First-principles data

Compound, Space group, System, Functional, Remark, Result, experiment
YScGa2O6, "P21/c, no. 14", -, DFT-PBEsol, -, directionally averaged hole effective mass (harmonic mean) 1.141 m_0, -
Li2ZnCdP2, "P-4m2, no. 115", +2% uniaxial strain along [100], CHGNet 0.3.0 (machine-learned potential), -, energy relative to the unstrained structure 0.827 meV atom⁻¹; uniaxial tensile stress (negative in compression) 0.789 GPa, -
Sn4C3Ge, "P3m1, no. 156", +2% uniaxial strain along [1-100], rev-vdW-DF2, -, mean ε_trans -0.601 %, -
zinc blende cadmium sulfide, -, "+1.5% biaxial strain in the (111) plane, other dimensions held", DFT-PBEsol, -, energy relative to the unstrained structure 4.023 meV atom⁻¹; average of the two in-plane principal stresses (tension taken as positive) 1.997 GPa, -
anatase TiO2, I41/amd, +1% biaxial strain in the (001) plane, DFT-PBEsol, -, static relative permittivity 60, "unstrained TiO2 (anatase, I41/amd): static permittivity = 31 (average over directions)"
BaTaO3, "Pm-3m, no. 221", "+2% biaxial strain in the (111) plane, other dimensions held", MACE-MPA-0 (machine-learned potential), -, energy relative to the unstrained structure 12.20 meV atom⁻¹; average of the two in-plane principal stresses (tension taken as positive) 6.682 GPa, -
rock-salt MgS, Fm-3m, -, GLLB-SC, -, calculated E_g 5.4 eV, -
Ge2SiN4, I-42d, -1.5% uniaxial strain along [100], DFT-PBE, -, energy relative to the unstrained structure 1.460 meV atom⁻¹; uniaxial tensile stress (negative in compression) -2.726 GPa, -
NbRu2Ti, "Fm-3m, no. 225", -, DFT-PBEsol, doubtful, density of states N(E) averaged over approximately E_F ± 0.2 eV 0.838 states/eV per atom, -
ordered ZnTe0.5S0.5, "P-4m2, no. 115", -, PET-OMat-S (machine-learned potential), without LO-TO splitting, highest-frequency Γ mode without LO–TO splitting 247 cm-1, -
Si2GeO6, C2, -, DFT-r2SCAN, doubtful: it includes the strain energy of another functional's geometry, ΔH_f -2.6 eV atom⁻¹, -
MgGa2O4, I4/mmm, -, DFT-PBEsol, -, ΔH_f -1.4 eV atom⁻¹, -
In4GaAs3Sb2, Cm, +0.8% biaxial strain in the (010) plane, DFT-PBEsol, -, calculated E_g 0.0 eV, -
ordered Si0.5Ge0.5, "P21, no. 4", -, DFT-r2SCAN, -, transverse sound velocity v_t of the polycrystalline aggregate 3.814 km s⁻¹; θ_D from the mean sound velocity 464.4 K, -
SrCd2As2, "P-3m1, no. 164", +1% uniaxial strain along [1-100], DFT-PBEsol, -, lattice constant a 4.472 Å; cell length c 7.321 Å; mass density 6.093 g/cm³; mean nearest-neighbour (NN) spacing 2.800 Å; shortest bond length from Cd to its first coordination sphere 2.713 Å; maximum distance from Cd to its first-shell neighbors 2.811 Å, "unstrained SrCd2As2 (P-3m1): a = 4.46, c = 7.42 Å"
BaCaTi2O6, "P4/mmm, no. 123", +0.5% biaxial strain in the (001) plane, PET-MAD-S 1.6+D3(BJ) (machine-learned potential), -, energy relative to the unstrained structure 0.691 meV atom⁻¹; average of the two in-plane principal stresses (tension taken as positive) 1.854 GPa, -